CdZnW₂O₈ (space group P2, monoclinic), biaxial ε_∥ = -1.5%, (100) plane / DFT-PBEsol (remark: doubtful) / harmonic mean of the directional hole effective masses 1.043 mₑ
Mg₃Cu₅ (space group C222, orthorhombic), +2% [001] uniaxial strain / DFT-PBEsol / lattice constant a 5.325 Å / b 7.724 Å / c 5.431 Å / ρ 5.808 g/cm3 / mean nearest-neighbour distance 2.632 Å / minimum first-shell distance around Mg 2.615 Å
ZrSi₃Ge₄ (space group Pm, monoclinic) / PET-MAD-S 1.6 (machine-learned potential) (remark: without LO-TO splitting) / highest phonon wavenumber at q = 0 (without LO–TO splitting) 517 cm^-1
ScNbCl₈ (space group P2, monoclinic) / PBE+D3(BJ) / average volume per atom 26.5 A^3/atom
TaNbS₂Te₂ (space group P6̄m2, hexagonal), biaxial ε_∥ = +3%, (0001) plane / PBE+D3(BJ) / lattice strain perpendicular to the (0001) planes -1.748 %
SiGe (space group R3̄m, rhombohedral) / GFN1-xTB (tight binding) / average volume per atom 23.0 A^3/atom
Ti2Fe4SnC (space group P4/mmm) / DFT-PBEsol / formation energy per atom 0.14 eV/atom
MgZnGe₂O₆ (space group Pmc2₁, orthorhombic) / DFT-PBE / lattice constant a 7.397 Å / b 5.055 Å / c 5.155 Å / ρ 5.702 g/cm3 / mean nearest-neighbour distance 1.942 Å
Tm₃Fe₁₃B₂ (space group P6/mmm, hexagonal) / DFT-PBE / formation energy per atom -0.19 eV/atom
ZrSiC₂ (space group P6₃mc, hexagonal) / HSEsol / calculated minimum direct band gap 1.532 eV
MgZnO₂ (space group P4/mmm, tetragonal), -1.5% [100] uniaxial strain / PBE+D3 / calculated band-gap energy 1.56 eV [measured: MgZnO2 (alloy, P63mc): band gap 4.5 eV (film)]
Hf₂Zr₃O₁₀ (space group R3̄m, rhombohedral) / DFT-PBE / average electron effective mass 1.05 mₑ
CdSiSe₂ (space group P6̄m2, hexagonal), -1% [0001] uniaxial strain / rev-vdW-DF2 / density of electronic states g(E) within roughly 0.2 eV on either side of the Fermi level 0.250 states/eV per atom / elastic strain energy 0.569 meV/atom / tension-positive uniaxial stress -0.665 GPa
Na9Pb4 (space group Cmcm) / PET-OMat-S (machine-learned potential) / average volume per atom 30.5 A^3/atom
Y2InN3 (space group Immm) / PET-OMat-S+D3(BJ) (machine-learned potential) (remark: without LO-TO splitting) / highest phonon wavenumber at q = 0 (without LO–TO splitting) 515 cm^-1
Tl₂MoO₆ (space group P3̄1m, trigonal), same cell size and shape as In₂MoO₆ / DFT-PBEsol / mean nearest-neighbour distance 1.959 Å / average nearest-neighbor distance at the 6-coordinate Tl site 2.193 Å